{"compound": "Cu7Ag", "space_group": "Cmmm", "method": "r²SCAN", "Cu 3d orbital occupancy per atom": 9.8, "occupied Cu 3d band center relative to the Fermi level [eV]": -2.91, "Ag 4d orbital occupancy per atom": 9.8, "occupied Ag 4d band center relative to the Fermi level [eV]": -5.41}
{"compound": "AgPd6Co", "space_group": "P4/mmm, No. 123", "method": "HSE06", "calculated energy gap [eV]": 0.00}
{"compound": "K2Np3O14Te2", "space_group": "P-1, No. 2", "method": "r²SCAN", "ΔH_f [eV atom⁻¹]": -2.41}
{"compound": "C6H5F4NO3S", "space_group": "P21/c", "method": "r2SCAN+rVV10", "mean atomic volume [A^3/atom]": 10.6, "expt.": "volume = 11.78 Å³/atom (293 K, diffraction)"}
{"compound": "OsNdH5", "space_group": "Cmcm, No. 63", "method": "r²SCAN", "m_h* along c [m_e]": 0.59, "m*_h,a [m_e]": 3.1, "hole effective mass along [010] [m_e]": 11}
{"compound": "Pd3Mg3Sc", "space_group": "R3m, No. 160", "method": "r²SCAN", "Sc 3d partial density of states at the Fermi level per eV per Sc atom": 0.64, "Pd 4d partial density of states at the Fermi level per eV per Pd atom": 0.11}
{"compound": "Zn2Au3Ca3", "space_group": "Cmcm, No. 63", "method": "r²SCAN", "mean atomic volume [A^3/atom]": 22.4}
{"compound": "La3CaC", "space_group": "P21/c, No. 14", "method": "r²SCAN", "mean Bader effective charge Q_B of Ca [e]": 0.69, "mean Bader effective charge Q_B of La [e]": 0.44, "mean Bader effective charge Q_B of C [e]": -2.00}